formula, symmetry, case, method, result, expt.
Na3TbMo2O6, No. 12, -, r²SCAN+U, C46 4.2 GPa, -
HfPd6Sb, P4/mmm, 121Sb Mössbauer spectrum, DFT-r2SCAN, isomer shift at Sb nuclei (InSb standard) 1.03 mm/s; Sb quadrupole interaction eQV_zz -1.37 mm/s; EFG tensor eigenvalue Vzz for Sb 3.12 ×10²¹ V/m²; Sb quadrupolar asymmetry parameter ηQ 0.00, -
Sc2Zn5Al, Amm2, -, DFT-r2SCAN, mean atomic volume 16.3 Å³ per atom, -
EuGe2-type calcium disilicide, No. 164, -, DFT-r2SCAN, mean atomic volume 21.4 Å³ per atom, volume 22.25 Å³/atom (diffraction)
SnVO(PO4), P-1, -, r²SCAN+U, ΔE_hull 0.0 meV per atom; mass density 4.60 g/cm^3; DFT+SOC formation energy -2.299 eV/atom, -
Zr2AgIn2, No. 12, -, DFT-r2SCAN, real part ε1 of the complex permittivity for 633 nm light 1.9; imaginary relative permittivity (2nk) at 633 nm 20, -
Ba2InSbO, No. 11, 121Sb Mössbauer spectrum, r²SCAN+rVV10, isomer shift at Sb nuclei (InSb standard) 0.79 mm/s; Sb quadrupole interaction eQV_zz 6.94 mm/s; EFG tensor eigenvalue Vzz for Sb -15.8 ×10²¹ V/m²; Sb quadrupolar asymmetry parameter ηQ 0.08, -
Sb2SeS2, No. 166, -, r²SCAN+rVV10, shear modulus of elasticity 21.6 GPa; tensile modulus 54.0 GPa; Poisson's ratio 0.25; mass density 5.07 g/cm^3; bulk modulus −V(∂P/∂V) 31.7 GPa; universal anisotropy 1.4, -
LaNd3Al4O12, R32, -, r²SCAN shifted to the HSE06 gap, ordinary-ray index of refraction at a wavelength of 589 nm 2.04; refractive index nc at 589 nm 2.01, -
CrGe2F6, No. 15, -, r²SCAN+U+rVV10, maximum spin moment within an atomic sphere 3.13 μ_B, -
Sb2Te3, C2/m, -, r²SCAN+rVV10, B/G ratio 1.44; speed of sound (longitudinal) 2.81 km s⁻¹; shear sound velocity 1.69 km s⁻¹; Debye velocity 1.86 km s⁻¹; Debye temperature 173 K; minimum lattice thermal conductivity 0.33 W/m-K, "Sb2Te3 (R-3m): longitudinal speed of sound 2900 m/s, or 2.9 km/s (bulk reference value), transverse speed of sound 1.75 km/s (polycrystal, 300 K, resonant ultrasound), mean speed of sound 1.85 km/s (powder, 20 K, Debye average from the Debye level in nuclear inelastic scattering), Debye temperature 157 K"
BaAu11Al, No. 12, -, DFT-r2SCAN, enthalpy of formation -0.30 eV/atom, -
ordered Sr0.75Ca0.25Mg, No. 123, -, DFT-r2SCAN, real part ε1 of the complex permittivity for 633 nm light -4.8; imaginary relative permittivity (2nk) at 633 nm 12, -
Ga5Bi, Cmmm, -, DFT-r2SCAN, "Drude plasma energy ħΩ_p 8.92 eV; rms band velocity at the Fermi level 12.9 ×10⁵ m/s; ρλ 8.38 ×10⁻¹⁶ Ω m²; ωp,min 8.52 eV; ħω_p (max) 9.24 eV; ρλ product along the best axis 7.76 ×10⁻¹⁶ Ω m²", -
MgCo2Ga, P4/mmm, -, DFT-r2SCAN, ρλ figure of merit along the worst transport axis 14.3 ×10⁻¹⁶ Ω m², -
Y2MgZn2, P4/mbm, -, DFT-r2SCAN, imaginary part of the interband dielectric function at 0.5 eV 71; imaginary part of the interband dielectric function at 0.75 eV 54; imaginary part of the interband dielectric function at 1 eV 45; imaginary part of the interband dielectric function at 1.25 eV 21; imaginary part of the interband dielectric function at 1.5 eV 11; imaginary part of the interband dielectric function at 2 eV 15, -
CaGa2Ge, No. 62, -, DFT-r2SCAN, optical absorption per unit volume of a small spherical particle in water between 400 and 700 nm 12 μm²/μm³; optical absorption per unit volume of a small spherical particle in water between 700 and 1350 nm 3.0 μm²/μm³, -
SrLaAgSe3, Pnma, -, r²SCAN+rVV10, electron effective mass me* along the b direction 0.52 m_0; electron effective mass along c 1.4 m_0; a-axis electron effective mass 1.4 m_0, -
Ba2Sr4Ca3, No. 69, -, DFT-r2SCAN, mass density 2.46 g/cm^3, -
Si3Cl8, F-43c, -, r²SCAN+rVV10, compression modulus 9 GPa, -
Fr2WI6, Fm-3m, -, r²SCAN+U+rVV10, enthalpy of formation -0.92 eV/atom, -
Y2Ga6Al, P-3m1, -, DFT-r2SCAN, EFG tensor eigenvalue Vzz for Y 1.04 ×10²¹ V/m²; Y quadrupolar asymmetry parameter ηQ 0.00; EFG tensor eigenvalue Vzz for Ga -4.76 ×10²¹ V/m²; Ga quadrupolar asymmetry parameter ηQ 0.95; absolute value of eQV_zz/h at the gallium nucleus 19.7 MHz; highest zero-field quadrupole resonance frequency of the Ga nuclei 11.2 MHz, -
PtSeO3, P21/m, -, r²SCAN+rVV10, B/G ratio 1.95; speed of sound (longitudinal) 2.84 km s⁻¹; shear sound velocity 1.57 km s⁻¹; Debye velocity 1.75 km s⁻¹; Debye temperature 213 K; minimum lattice thermal conductivity 0.56 W/m-K, -
AlCrNbO6, No. 102, -, r²SCAN+U, 2p orbital population per O atom (occupied states) 4.9; occupied O 2p band center relative to the valence band maximum -3.18 eV, -
BaSrGaSi, No. 38, -, DFT-r2SCAN, EFG tensor eigenvalue Vzz for Si -1.99 ×10²¹ V/m²; Si quadrupolar asymmetry parameter ηQ 0.32, -
Ti3Ni2Rh, No. 10, -, DFT-r2SCAN, C11 254 GPa; C12 122 GPa; C13 153 GPa; C22 255 GPa; C23 138 GPa; C33 265 GPa, -
CaYPt2, No. 38, -, DFT-r2SCAN, nearest-neighbour spacing d(Pt–Pt) 2.80 angstrom; NN Ca–Pt separation 2.93 angstrom; NN Y–Pt separation 2.97 angstrom, -
RaInSb, No. 62, -, r²SCAN+rVV10, imaginary part of the interband dielectric function at 3 eV 13; imaginary part of the interband dielectric function at 5 eV 6.1, -
YSeI, No. 59, -, r²SCAN+rVV10, me* 1.00 m_0, -
Sc3Ru3As2P, No. 189, 99Ru Mössbauer spectrum, DFT-r2SCAN, Ru isomer shift relative to Ru metal -0.47 mm/s; Ru quadrupole interaction eQV_zz 0.07 mm/s; EFG tensor eigenvalue Vzz for Ru 0.92 ×10²¹ V/m²; Ru quadrupolar asymmetry parameter ηQ 0.12, -
Li3GaAs2, Ibam, -, r²SCAN shifted to the HSE06 gap, refractive index along the a axis at 589 nm 3.53; b-axis refractive index at 589 nm 3.35; refractive index nc at 589 nm 4.07, -
Ca3Au2Sn2, No. 12, -, DFT-r2SCAN, optical absorption per unit volume of a small spherical particle in water between 400 and 700 nm 20 μm²/μm³; optical absorption per unit volume of a small spherical particle in water between 700 and 1350 nm 8.2 μm²/μm³, -